Calculated properties

| compound | symmetry | theory | result | experimental value |
|---|---|---|---|---|
| ordered CuCl0.5I0.5 | #99 | PBE+D3(BJ) | elastic constant C13 18.42 GPa; elastic constant C33 24.07 GPa; elastic constant C44 12.88 GPa; Hill-averaged Poisson ratio 0.318 | - |
| PbGa4 | P4/nbm | r²SCAN+rVV10 | theoretical band gap E_g 0.00 eV | - |
| NiMg3Si2O8 | #26 | PBE+U | cell parameter a 6.027 Å; lattice parameter b 4.795 Å; lattice constant c 10.25 Å | - |
| Ni3Fe2 | #139 | DFT (r2SCAN) | net magnetization 1.54 μB per atom | Fe0.4Ni0.6 (alloy, Fm-3m): saturation moment per atom = 1.5 μB (magnetisation) |